First-principles data

tetragonal MnFeSn$_4$ intermetallic [No. 97] | DFT-PBE | computed bandgap 0.00 eV
Pb2ZrTiO6 [Amm2] | SevenNet-l3i5+D3(BJ) (machine-learned potential) | frequency of the lowest Γ-point optical mode (negative values denote imaginary frequencies) 18.68 1/cm
hexagonal Mn$_3$Sn intermetallic [No. 194], AFM, alternating (0001) planes | DFT-PBEsol | DOS within ~0.2 eV of E$_F$ 0.680 states/eV per atom | maximum site-projected spin moment 1.866 μB | energy relative to the FM-initialized state -41.22 meV per Mn atom; vs measured: Mn3Sn (P63/mmc): ordered moment 3 μB (for Mn, by neutron diffraction)
monoclinic ordered Sn$_{0.5}$Si$_{0.5}$O$_2$ [No. 7], uniaxial strain ∥ [010]: +1% | DFT-PBEsol | atomic volume 17.4 Å^3/atom
RhPd [P4/mmm], -3.6% uniaxial strain along [110], other dimensions held | SCAN | computed bandgap 0.00 eV
InB2As3 [P-6m2], at 2 GPa | PBE+D3(BJ) | dilatation ΔV/V -3.856 %
orthorhombic gadolinium silver titanium oxide GdAgTi$_2$O$_6$ [No. 26] | PBE+U | maximum site-projected spin moment 6.840 μB
hcp tin [No. 194] | LAK | atomic volume 29.5 Å^3/atom; vs measured: Sn (I41/amd): volume 27.06 Å³/atom (298 K, diffraction)
monoclinic MnNiCl$_2$I$_2$ [No. 8] | rev-vdW-DF2 | shortest bond length from Mn to its first coordination sphere 2.492 Å | d$_{max}$ from Mn to its first coordination shell 2.530 Å
YScSi2O7 [C2] | DFT (r2SCAN) | electron band mass 2.03 m0
tetragonal ordered ZrIn$_{1.5}$Al$_{1.5}$ [No. 115], uniaxial strain ∥ [001]: -1.5% | DFT-PBE | DOS within ~0.2 eV of E$_F$ 0.513 states/eV per atom | elastic strain energy 1.152 meV/atom | uniaxial stress σ (positive in tension) -1.152 GPa
tetragonal dihafnium nitride [No. 136], (110) in-plane biaxial strain of +2.4% | DFT-PBEsol | DOS within ~0.2 eV of E$_F$ 0.435 states/eV per atom | elastic strain energy 22.75 meV/atom | average in-plane stress (tensile positive) 9.797 GPa
tetragonal calcium palladium silicide CaPd$_2$Si$_2$ [No. 139], at 6 GPa | BLYP | DOS within ~0.2 eV of E$_F$ 0.518 states/eV per atom
tetragonal Mn$_2$PdZn intermetallic [No. 123], (001) in-plane biaxial strain of +1% | DFT-PBE | perpendicular strain ε$_⊥$ along the (001) normal -1.661 %
Ga5PAs4 [R3m], +1.5% biaxial strain in the (0001) plane | PET-OMat-S (machine-learned potential) | atomic volume 23.8 Å^3/atom
orthorhombic MnNi intermetallic [No. 38], uniaxial strain ∥ [010]: +2% | PET-OMat-S (machine-learned potential) | atomic volume 10.9 Å^3/atom; vs measured: unstrained MnNi (P4/mmm): volume 11.89 Å³/atom (diffraction)